Simulation summary

In3S2 (C2/m); PET-OMAD-S (machine-learned potential); mean atomic volume 24 Å^3/atom
AlAg<sub>5</sub> (#123), ε_[100] = -1.5%, uniaxial; HSE06; mean atomic volume 17 Å^3/atom
PbCu<sub>2</sub>Se<sub>2</sub>Te (#44); optB88-vdW; mean atomic volume 28 Å^3/atom
Ga2AlSb3 (P63mc); PET-OMat-S (machine-learned potential); mean atomic volume 30 Å^3/atom
ZnRb<sub>4</sub>As<sub>2</sub> (#166); r²SCAN; mean atomic volume 41 Å^3/atom
La2TlO4F (C2/m); PBEsol; mean atomic volume 15 Å^3/atom
Al<sub>5</sub>CuRh<sub>4</sub> (#123); r²SCAN; mean atomic volume 13 Å^3/atom
ordered Ga<sub>0.2</sub>In<sub>0.8</sub>As<sub>0.6</sub>P<sub>0.4</sub> (#160); PBEsol; mean atomic volume 26 Å^3/atom
Ba2SrAg (P4mm); HSEsol+SOC; mean atomic volume 45 Å^3/atom
ordered Ga<sub>0.25</sub>Al<sub>0.25</sub>In<sub>0.5</sub>P<sub>0.25</sub>As<sub>0.75</sub> (#25); PET-OMAD-S (machine-learned potential); mean atomic volume 25 Å^3/atom
AlAgZr<sub>2</sub> (#123); PET-OMAD-S (machine-learned potential); mean atomic volume 19 Å^3/atom
IrRu<sub>5</sub>Cr<sub>2</sub> (#139); r²SCAN (remark: not the ground state; doubtful: the cells may be in different spin or electronic states, so their differences needn't come from the stated change); mean atomic volume 13 Å^3/atom
SrPb2Bi (P4/mmm), +1.6% biaxial strain in the (110) plane; PBEsol; mean atomic volume 31 Å^3/atom
AuLaTe (#129); r²SCAN; mean atomic volume 29 Å^3/atom
Heusler YCu2In (Fm-3m); r²SCAN; mean atomic volume 18 Å^3/atom [experiment: volume = 17.98 Å³/atom (diffraction)]
Cd<sub>3</sub>CaO<sub>4</sub> (#65); HSE06; mean atomic volume 13 Å^3/atom
Al<sub>6</sub>Ag<sub>2</sub>Fe<sub>3</sub>Mn (#107); PET-OMat-S (machine-learned potential); mean atomic volume 14 Å^3/atom
SnNiF<sub>6</sub> (#148), ε_[0001] = -3%, uniaxial; HSE06; mean atomic volume 14 Å^3/atom [experiment: unstrained SnNiF6 (R-3): volume = 13.18 Å³/atom (diffraction)]
NaO (Immm); PBEsol; mean atomic volume 13 Å^3/atom [experiment: NaO (P-62m): volume = 12.40 Å³/atom (diffraction)]
Fe<sub>2</sub>KIO<sub>6</sub> (#146); r²SCAN; mean atomic volume 13 Å^3/atom
RbCO<sub>3</sub> (#167), (11-20) in-plane biaxial strain of -2.4%; PBEsol; mean atomic volume 20 Å^3/atom [experiment: unstrained RbCO3 (P21/c): volume = 15.37 Å³/atom (diffraction)]
Zn2GeSiN4 (I-42m), -1% uniaxial strain along [001]; r²SCAN; mean atomic volume 11 Å^3/atom
AgTaGe<sub>2</sub> (#129); PBEsol; mean atomic volume 16 Å^3/atom
CaAsS<sub>3</sub> (#148); r²SCAN+D3(BJ); mean atomic volume 25 Å^3/atom